Computed values

Task: estimate the r²SCAN result for Th2RuPtPb in Pmc2_1, orthorhombic.
Answer: ΔEf -0.8 eV/atom

Q: What does VASP (PBE, rigid bands) give for H|Ge1Si2|H at +1% strain with 16.5×10¹² holes per cm²?
A: The electric-field-induced change in Eg is 88 meV.

Task: estimate the golden rule with model ε(q) on k·p from HSE with spin-orbit coupling, exact exchange interpolated by composition result for In4As3P at +0.4% strain.
Answer: log10 of the direct electron Auger coefficient Cn -28.09 cm⁶/s and common logarithm of the Auger coefficient for the direct ehh process -27.64 cm⁶/s

Task: estimate the HSE (33% exact exchange) defect energies in mass action result for a solid solution of 40 mol% AlAs in GaAs, Mg-doped at a level of 10^18.2 cm⁻³, grown under hydrogen (10^−1 bar, 500 °C, anion share 0.85) and thermally annealed at 400 °C.
Answer: log10 of the p-type carrier density in 1/cm³ 18.03, log10 of the compensating charge concentration in cm⁻³ 15.88 and chemical-potential supersaturation 0.218 eV

Q: What does r²SCAN give for K2HfF6 in P-3m1, trigonal?
A: The volume per atom is 16 Å^3/atom.

Task: estimate the DD-r²SCANH with spin-orbit coupling result for Sr(HSeO3)2 in P-1, triclinic.
Answer: computed bandgap energy 7.5 eV

Task: estimate the r²SCAN result for HfRhAu2 in Pmmn, orthorhombic.
Answer: computed bandgap energy 0.0 eV

As measured, Ag2HfS3 (Cmce) has a volume of 20.21 Å³/atom (diffraction).
Task: estimate the r²SCAN result for Ag2HfS3 in Cmce.
Answer: volume per atom 20 Å^3/atom

Task: estimate the r²SCAN result for Ir2Si in Pnma.
Answer: ΔEf -0.5 eV/atom

Q: What does r²SCAN+U give for Sr2CoFeO6 in P4/mmm, tetragonal?
A: The ρ_calc is 5.65 g/cm^3 and the electronic density of states at the Fermi level N(EF) is 0.142 per eV per atom.

Q: What does the study of a defect (r²SCAN+rVV10, against HSE06's band edges) give for a H interstitial defect in BaAsS3 in P2_1/c, monoclinic?
A: The defect formation enthalpy at mid-gap EF under the growth conditions most favourable to the defect is 1.10 eV.

Task: estimate the HSE result for BeZr6I12 in R-3, rhombohedral.
Answer: computed bandgap energy 1.4 eV